First-principles data

| Compound | Symmetry | Functional | Volume [Å³/atom] | experiment |
|---|---|---|---|---|
| omega-niobium | P6/mmm, hexagonal | mBEEF | 17.9 | Nb (Im-3m): volume 18.07 Å³/atom (diffraction) |